Simulation summary

## Ba2 Mn1 O8 Re1 Sr1 (#160)
PBEsol results
net magnetic moment μ: 0.31 μB/atom

## L12 PtNi₃, -2% biaxial strain in the (110) plane
HSE06 results
remark: doubtful: the cells may be in different spin or electronic states, so their differences needn't come from the stated change
net magnetic moment μ: 0.82 μB/atom
experimental value: unstrained PtNi3 (Cu3Au type (L1_2), ordered, Pm-3m): saturation moment per atom = 0.38 μB (annealed, ordered; extrapolated to 0 K)

## Cu2 Ge1 Mn1 S2 Te2 (#42)
optB88-vdW results
net magnetic moment μ: 0.61 μB/atom

## Mo1 Re2 S4 Se2 (#187)
LDA (VWN) results
net magnetic moment μ: 0.00 μB/atom

## cubic perovskite SrFeO3 (Pm-3m)
WC results
net magnetic moment μ: 0.70 μB/atom
experimental value: saturation moment per atom = 0.7 μB (in a saturating field, 4 K, pulsed-field magnetization along [111])

## Al2 Co1 Cu1 (#123)
PBEsol results
net magnetic moment μ: 0.09 μB/atom

## Gd3ScO (Pm-3m), +2.4% biaxial strain in the (001) plane
LDA results
remark: not the ground state
net magnetic moment μ: 4.27 μB/atom

## L12 TiCo₃ (#221), +2.4% biaxial strain in the (110) plane
r2SCAN results
remark: doubtful
net magnetic moment μ: 0.70 μB/atom